Simulation summary

P incorporated on the N sublattice (P(N)) in a sheet of ZrNBr (zirconium nitride bromide) (1 in every 8 substituted) was studied in r2SCAN (remark: doubtful), where its ionization energy equals 6.27 eV.

A neutral Pb-on-Ga antisite in GaPb3 [P63/mmc] (24-atom cell) was studied in PBE, where its mean outward shift of the defect site's first shell of neighbours equals 0.055 Å and its largest shift of a host atom equals 0.063 Å.

Within r²SCAN+SOC, the (10-10) surface of Zr2NbC2N [P-3m1] (8.4 Å film) (remark: doubtful: it includes the strain energy of another functional's geometry) is found to have a surface energy of 3.45 J/m2.

the cubic NiCu3 (111) surface [Pm-3m, #221] (t_film = 8.2 Å) was studied in WC, where its work function equals 4.97 eV.

Within PET-OMat-S (machine-learned potential), the (110) surface of LiH [Fm-3m] (9.9 Å film) is found to have a surface energy of 0.73 J/m2.

The (111) surface of W [Im-3m] (5.5 Å film) was studied in PBEsol, where its work function equals 4.28 eV. As measured, the (111) surface of W (Im-3m) has a work function of 4.46 eV (single crystal, (111) face, field emission).

The (11-20) surface of SnSiGe2 [P3m1] (6.1 Å film, hydrogen-capped) was studied in optB88-vdW (remark: doubtful: it includes the strain energy of another functional's geometry), where its surface energy relative to the bulk and H2 molecules equals 0.300 J/m².

Within PBE, the neutral Li interstitial (Li(i)) in monoclinic Ge5Si [Cm, #8] (24-atom supercell under +1.5% (11-20) biaxial strain ({110} of the parent cubic lattice)) is found to have a largest shift of a host atom of 0.092 Å.

Within PBE, monoclinic Zr5HfN6 [C2/m, #12] is found to have a volume of 12.1 Å³/atom.

Within LAK, a neutral H interstitial in LaYTa2O8 [C2] (24-atom cell, from the pure elements) (remark: doubtful: it includes the strain energy of another functional's geometry) is found to have a formation energy of 2.67 eV.

Ti incorporated on the Al sublattice (Ti(Al)) (site 3 of 3) in monoclinic Al3Tl3Se5Te [Cm, #8] (1 in every 9 substituted) was studied in PBE+D3(BJ), where its net spin moment of the cell equals 1 μB and its largest spin moment on one atom equals 0.746 μB.

Within PBE, a neutral Hf-on-Ti antisite in HfTiS4 [Pc] (24-atom cell) is found to have a mean outward shift of the defect site's first shell of neighbours of 0.060 Å and a largest shift of a host atom of 0.091 Å.

The (110) surface of Al3Sb2P [Cmc21] (12.5 Å film) was studied in SCAN (remark: doubtful: it includes the strain energy of another functional's geometry), where its surface energy equals 0.73 J/m2.

Within PET-OMat-S (machine-learned potential), ZrTiSi2 [Pmn21] is found to have a bulk modulus of 140 GPa.

trigonal TiSSe [P3m1, #156] was studied in r²SCAN+D3(BJ), where its density of states within about 0.2 eV of the Fermi level equals 0.133 states/eV per atom.

Ge substituting for Al (11-fold site) in Cu2Al3 [P-3m1] (under +1.6% of biaxial strain in the (0001) plane, 1 in 27) was studied in r2SCAN, where its density of states within about 0.4 eV of the Fermi level equals 0.265 states/eV per atom.

Within r2SCAN, orthorhombic Cd3Se2S [Cmc21, #36] is found to have a hole mass (harmonic mean over directions) of 0.330 m_e.

tetragonal PbAu2 [I41/amd, #141] was studied in r2SCAN, where its calculated band gap equals 0.00 eV. In experiments on PbAu2 (Fd-3m), the band gap is 0 eV (a metal, no gap).

Within PBE, trigonal B2NP [P3m1, #156] is found to have a calculated band gap of 0.27 eV.

Within r2SCAN, Cu2In2HfSnO8 [Imm2] is found to have a mean distance from Hf to its 4 nearest neighbours of 1.971 Å.

A neutral N self-interstitial (N(i)) in layered hexagonal aluminium nitride (48-atom host supercell, Al-rich regime) was studied in PBE+rVV10L (remark: doubtful: it includes the strain energy of another functional's geometry), where its formation energy equals 7.34 eV.

A neutral missing F atom (v(F)) in alpha-aluminium trifluoride (supercell size: 32 atoms) was studied in PBEsol, where its net spin moment of the cell equals 1 μB and its largest spin moment on one atom equals 0.039 μB.

rhombohedral dibismuth triselenide [R-3m, #166] was studied in PET-OMat-S+D3(BJ) (machine-learned potential), where its volume equals 28.3 Å³/atom. As measured, Bi2Se3 (R-3m) has a volume of 28.38 Å³/atom (diffraction).

Within PBE, the monoclinic ordered Ga0.5Al0.5As0.5P0.5 (010) surface [Cm, #8] (t_film = 11.8 Å) is found to have an electron affinity of 4.20 eV.

Within PET-OMat-S (machine-learned potential), monoclinic GaAl5PAs2Sb3 [Pm, #6] is found to have a formation energy of -0.28 eV/atom.

the trigonal ordered W0.5Mo0.5N (11-20) surface [P3m1, #156] (t_film = 8.7 Å) was studied in PBEsol, where its density of states within about 0.2 eV of the Fermi level equals 0.563 states/eV per atom.

Within PBEsol, rhombohedral NiRu [R-3m, #166] is found to have a density of states within about 0.4 eV of the Fermi level of 1.484 states/eV per atom.

A sheet of SnO [Pmn21] (4 layers) was studied in HSE06@PBE, where its calculated band gap equals 2.31 eV. In the lab, SnO (P4/nmm) shows an optical gap of 4.2 eV (nanostructure, 1 layer, electron energy-loss onset).

Within AM05, trigonal Al6Y3In2ScN12 [P31m, #157] (remark: doubtful: it includes the strain energy of another functional's geometry) is found to have an energy of mixing from InYAl2N4 and ScYAl2N4 in the P3m1 structure of 2.536 meV/atom.

A (001) film of HfO2 (hafnium(IV) oxide) (thickness t ≈ 8 Å) was studied in HSE06@PBE, where its electron affinity equals 1.69 eV.

The (010) surface of GaAlN2 [Cm] (7.9 Å film) was studied in PBE+D3 (remark: doubtful: it includes the strain energy of another functional's geometry), where its surface energy equals 2.30 J/m2.

the orthorhombic ordered Cd0.5Zn0.5O (100) surface [Pmn21, #31] (t_film = 10.2 Å) was studied in PBEsol+D3(BJ), where its ionization energy equals 5.61 eV.